DFT results

1. CaKCO3F in P-6m2, #187, (0001) biaxial strain, ε = -3.6%: GW (G₀W₀@PBE) calculated band gap 7.0 eV
2. NiPdGe2 in Pmn2_1, #31: revPBE (remark: doubtful: it includes the strain energy of another functional's geometry) E_form -0.3 eV per atom
3. MnS in P6_3/mmc, #194, in the unit cell of MnSe: PW91 total magnetic moment per atom 2.2 Bohr magnetons per atom
4. ordered Hf0.75Zr0.25O2 in P-43m, #215: LDA hole effective mass (harmonic mean over directions) 1.286 m₀
5. K3Li3PAs in R3m: GGA-PBE (remark: doubtful: it includes the strain energy of another functional's geometry) E_form -0.5 eV per atom
6. VNb3O8 in Cmmm, #65, uniaxial strain ∥ [010]: -3%: vdW-DF (remark: not the ground state) DOS within ~0.4 eV of EF 0.473 states/eV per atom, spin polarization near EF 34.05 %, highest spin magnetic moment among all atomic sites 2.028 Bohr magnetons
7. ordered AlP0.5As0.5 in Pmm2, #25: r²SCAN+D3(BJ) (remark: doubtful: it includes the strain energy of another functional's geometry) E_form -0.7 eV per atom
8. FeCo in Cmmm, #65, uniaxial strain ∥ [001]: -0.5%: GGA-PBEsol (remark: doubtful) DOS within ~0.2 eV of EF 0.907 states/eV per atom, average band velocity magnitude at EF 3.461 10⁵ m/s, highest spin magnetic moment among all atomic sites 2.521 Bohr magnetons, elastic strain energy 0.256 meV per atom; vs measured: unstrained FeCo (ordered CsCl type, Pm-3m): ordered moment 3.05 μB (for Fe, approximate)
9. YLuO3 in P63/mmc, -3.6% uniaxial strain along [0001]: MACE-MPA-0 (machine-learned potential) cell volume per atom 15 Å³ per atom
10. CrVTi4C4 in C2/m, #12, (001) biaxial strain, ε = -2.4%: SevenNet-0 (machine-learned potential) cell volume per atom 11 Å³ per atom
11. SnHfSrBaO6 in P4_2/mmc, #131: GGA-PBE (remark: doubtful: it includes the strain energy of another functional's geometry) E_form -2.8 eV per atom
12. Ge3Hf3N8 in P-6: PET-OMat-S (machine-learned potential) (remark: without LO-TO splitting) top zone-centre optical mode 834 cm^-1
13. tetragonal ZrO2, (001) biaxial strain, ε = -2%: vdW-DF-cx cell volume per atom 11 Å³ per atom; vs measured: unstrained ZrO2 (P42/nmc): volume 11.16 Å³/atom (diffraction)
14. Y2BiO2 in I4/mmm, +0.75% biaxial strain in the (001) plane: PET-OMAD-S (machine-learned potential) (remark: without LO-TO splitting) top zone-centre optical mode 520 cm^-1
15. Cr2HF in P-4m2, #115, at 1.5 gigapascals: r²SCAN (remark: not the ground state) total magnetic moment per atom 1.5 Bohr magnetons per atom
16. CaSi2 in P4_132, #213: GGA-PBE crystal density 2.465 g/cm³, ⟨dNN⟩ 2.614 Å, cell length a 6.377 Å, mean bond length between the Ca site and its 8 nearest neighbours 3.186 Å; vs measured: CaSi2 (C12, R-3m): density 2.5 g/cm³
17. WMgEu2O6 in Fm-3m, #225: PBE+U cell length a 8.017 Å
18. ordered In0.125Ga0.875Te in P3m1, #156: PBE+D3(BJ) cell volume per atom 30 Å³ per atom
19. MnCoGa2 in I4/mmm, -2.25% uniaxial strain along [001], other dimensions held: GGA-PBEsol calculated band gap 0.0 eV
20. Pt3Co3Fe2 in P-4m2, #115: SevenNet-l3i5 (machine-learned potential) E_form -0.1 eV per atom
21. Sn2HfPb3S9 in Cmmm, #65: r²SCAN E_form -0.6 eV per atom
22. TlInSeTe in Ima2, +2% biaxial strain in the (010) plane: GGA-PBE calculated Eg (direct) 0.528 eV
23. Ti3ReS8 in P-6m2: r²SCAN+rVV10 total magnetic moment per atom 0.0 Bohr magnetons per atom
24. β-FeB in Pnma, #62, NSP calculation: r²SCAN DOS within ~0.2 eV of EF 0.910 states/eV per atom